{"formula": "Co(SO4)2", "sg": "P1", "xc": "r2SCAN+U", "total magnetic moment per atom [μB per atom]": 0.2}
{"formula": "tetragonal CrFeRh", "sg": "I4mm", "xc": "r²SCAN", "remark": "metallic, and in good metals electrons carry most of the heat", "ratio of bulk modulus to shear modulus": 2.25, "longitudinal speed of sound [km/s]": 5.42, "transverse sound velocity [km/s]": 2.86, "Debye sound velocity vD [km/s]": 3.20, "θD [K]": 401, "κph,min [W m⁻¹ K⁻¹]": 1.1}
{"formula": "orthorhombic Br7Np2Rb", "sg": "Cmmm", "xc": "r2SCAN+rVV10", "energy above the ground-state hull [meV atom⁻¹]": 70, "atomisation energy per atom [eV/atom]": 4.01, "mass density [g/cm3]": 5.14, "ΔEf with SOC [eV/atom]": -1.860}
{"formula": "triclinic C17H12O4", "sg": "P-1", "xc": "r2SCAN+rVV10", "energy above the ground-state hull [meV atom⁻¹]": 208, "atomisation energy per atom [eV/atom]": 5.39, "mass density [g/cm3]": 1.47}
{"formula": "monoclinic Br2I2LaSr", "sg": "C2/c", "xc": "r2SCAN+rVV10", "average Bader charge of Sr [e]": 1.58, "average Bader charge of La [e]": 1.43, "average Bader charge of I [e]": -0.72, "average Bader charge of Br [e]": -0.78}
{"formula": "monoclinic GaLaP", "sg": "C2/m", "xc": "r2SCAN+rVV10", "(ρλ)_max (worst transport axis) [×10⁻¹⁶ Ω m²]": 55.2}
{"formula": "orthorhombic AsPd", "sg": "Pnma", "xc": "r²SCAN", "Im ε_inter at ħω = 0.5 eV": 91, "Im ε_inter at ħω = 0.75 eV": 71, "Im ε_inter at ħω = 1 eV": 39, "Im ε_inter at ħω = 1.25 eV": 31, "Im ε_inter at ħω = 1.5 eV": 22, "Im ε_inter at ħω = 2 eV": 16}
{"formula": "tetragonal Ag2Br4Mg", "sg": "I-42m", "xc": "r2SCAN+rVV10", "electric field gradient Vzz at Br [×10²¹ V/m²]": -10.3, "ηQ(Br)": 0.39, "modulus of the bromine nuclear quadrupole coupling e²Qq/h [MHz]": 77.1, "highest nuclear quadrupole resonance frequency of bromine [MHz]": 39.5}
{"formula": "orthorhombic Hf2NiPt5", "sg": "Pbam", "xc": "r²SCAN", "ε1 at 633 nm": 16, "imaginary part of the dielectric function at 633 nm": 36}
{"formula": "Hf5TiN5", "sg": "C2/m", "xc": "r²SCAN", "Hf–N nearest-neighbor distance [Å]": 2.17, "Ti–N nearest-neighbor distance [Å]": 2.19}
{"formula": "monoclinic Ca2N2S", "sg": "C2/c", "xc": "r²SCAN", "total magnetic moment per atom [μB per atom]": 0.0}
{"formula": "orthorhombic Al2La3Sn2", "sg": "Immm", "xc": "r²SCAN", "electric field gradient Vzz at Al [×10²¹ V/m²]": 1.15, "ηQ(Al)": 0.27, "modulus of the aluminum nuclear quadrupole coupling e²Qq/h [MHz]": 4.09, "highest nuclear quadrupole resonance frequency of aluminum [MHz]": 1.21, "electric field gradient Vzz at Sn [×10²¹ V/m²]": -6.90, "ηQ(Sn)": 0.02}
{"formula": "cubic Br6Fr2GdLi", "sg": "Fm-3m", "xc": "r2SCAN+rVV10", "electric field gradient Vzz at Fr [×10²¹ V/m²]": 0.00, "electric field gradient Vzz at Li [×10²¹ V/m²]": 0.00, "electric field gradient Vzz at Gd [×10²¹ V/m²]": 0.00, "electric field gradient Vzz at Br [×10²¹ V/m²]": 9.41, "ηQ(Br)": 0.00, "modulus of the bromine nuclear quadrupole coupling e²Qq/h [MHz]": 70.3}
{"formula": "triclinic CaO7P2V", "sg": "P-1", "xc": "r2SCAN+U", "atomic volume [Å³/atom]": 12}
{"formula": "monoclinic Cu2F6NiRb2", "sg": "C2/m", "xc": "r2SCAN+U", "atomic volume [Å³/atom]": 16}
{"formula": "monoclinic Ag2IrLa8", "sg": "C2/m", "xc": "r²SCAN", "heat of formation [eV/atom]": -0.3}
{"formula": "triclinic O2S22Sr6V9", "sg": "P-1", "xc": "r²SCAN", "spontaneous magnetization [T]": 0.16}
{"formula": "trigonal AlCl6MgTl", "sg": "P312", "xc": "r2SCAN shifted to the HSE06 gap+SOC", "zero-frequency electronic refractive index": 1.78, "high-frequency relative permittivity": 3.15, "real refractive index (589 nm)": 1.81, "zero-frequency electronic birefringence Δn(0)": 0.032, "Δn at 589 nm": 0.036, "V-number": 33}
{"formula": "hexagonal HoInPd", "sg": "P-62m", "xc": "r²SCAN", "mean Ho Bader volume [Å3]": 16.8, "mean Pd Bader volume [Å3]": 24.3, "mean In Bader volume [Å3]": 23.0}
{"formula": "Cs2KCu2F7", "sg": "I4/mmm", "xc": "r²SCAN", "heat of formation [eV/atom]": -2.4}
{"formula": "monoclinic GaHO5S", "sg": "C2/c", "xc": "r²SCAN", "Ga 4s electron count per atom (filled states)": 0.5, "gallium 4s band centre (filled states only, valence band top at zero) [eV]": -7.66, "Ga 4p electron count per atom (filled states)": 0.8, "gallium 4p band centre (filled states only, valence band top at zero) [eV]": -5.75, "H 1s electron count per atom (filled states)": 0.3, "hydrogen 1s band centre (filled states only, valence band top at zero) [eV]": -5.55}
{"formula": "orthorhombic S5Tl2U2", "sg": "Cmce", "xc": "r2SCAN+rVV10", "electron effective mass along the c axis [m₀]": 17, "electron m* (∥ b) [m₀]": 20}
{"formula": "tetragonal lithium tantalate (LiTaO3)", "sg": "P4mm", "expt.": "LiTaO3 (R3c): smallest direct gap = 4.9 eV (298 K), band gap = 4.71 eV (UV absorption edge)", "xc": "HSE06", "calculated minimum vertical gap between the valence and conduction bands [eV]": 4.86, "calculated Eg (with SOC) [eV]": 3.81, "calculated spin-orbit-corrected direct band-gap energy [eV]": 4.77}
{"formula": "Na6MoAs4", "sg": "P63mc", "xc": "r2SCAN+rVV10", "hole effective mass in the ab plane [m₀]": 2.1, "hole eff. mass (c direction) [m₀]": 1.2}
{"formula": "Zn2Mn2Nb2O9", "sg": "P-3c1", "xc": "r2SCAN+U", "total magnetic moment per atom [μB per atom]": 0.0}
{"formula": "Sc2GeTe", "sg": "P63/mmc", "xc": "r²SCAN", "average Bader charge of Sc [e]": 1.60, "average Bader charge of Ge [e]": -1.91, "average Bader charge of Te [e]": -1.29}
{"formula": "orthorhombic CsNaSe3", "sg": "Cmc21", "xc": "r2SCAN+rVV10", "Cs 5p electron count per atom (filled states)": 6.0, "cesium 5p band centre (filled states only, valence band top at zero) [eV]": -8.20, "Se 4p electron count per atom (filled states)": 4.5, "selenium 4p band centre (filled states only, valence band top at zero) [eV]": -2.21}
{"formula": "orthorhombic AgAuPd4", "sg": "Cmmm", "xc": "r²SCAN", "C44 [GPa]": 69.0, "C55 [GPa]": 75.6, "C66 [GPa]": 70.4}
{"formula": "tetragonal B4PtY", "sg": "I4/mmm", "xc": "r²SCAN", "ε1 at 633 nm": 3.2, "imaginary part of the dielectric function at 633 nm": 16}
{"formula": "monoclinic AgF3Na", "sg": "P21/c", "xc": "r²SCAN", "energy above the ground-state hull [meV atom⁻¹]": 3, "atomisation energy per atom [eV/atom]": 3.30, "mass density [g/cm3]": 4.46}
{"formula": "tetragonal Li4NbO4", "sg": "I4/m", "xc": "r²SCAN", "L*": 70, "CIELAB a*": -1, "colour coordinate b*": 1, "C*": 1}
{"formula": "rhombohedral GaNb4Te8", "sg": "R3m", "xc": "r2SCAN+rVV10", "fully spin-polarised energy range at the top of the valence band [eV]": 0.12, "opposite-spin CBM relative to the overall CBM [eV]": 0.16}